First-principles data

formula	space group	system	theory	result	experiment
TlPb2BiO4	Cmm2	-	HSE06	calculated least direct gap 1.90 eV	-
orthorhombic NbLa<sub>2</sub>Sr<sub>2</sub>As<sub>5</sub>	Pmc2<sub>1</sub>	no spin	r2SCAN	calculated least direct gap 0.18 eV	-
LiFeCr4S8	P-1	-	HSE06	calculated least direct gap 1.02 eV	-
orthorhombic NiY<sub>2</sub>SrO<sub>5</sub>	Pnma	-	r²SCAN+U	calculated least direct gap 3.74 eV	-
monoclinic ZrTiO<sub>4</sub> (zirconium titanate)	P2/c	-	r²SCAN+U	calculated least direct gap 3.94 eV	ZrTiO4 (alloy, Pbcn): band gap 3.65 eV (diffuse reflectance at room temperature)
trigonal ZrGeSiO<sub>6</sub>	P312	-	HSE06	calculated least direct gap 5.49 eV	-
hexagonal AgBaAs	P-6m2	-	HSEsol	calculated least direct gap 1.03 eV; calculated band gap with spin-orbit coupling 0.24 eV; density 6.57 g/cm³; energy above competing phases 26 meV/atom	-
orthorhombic Mg<sub>3</sub>Ba<sub>2</sub>O<sub>5</sub>	Cmc2<sub>1</sub>	-	r²SCAN+rVV10	calculated least direct gap 2.55 eV	-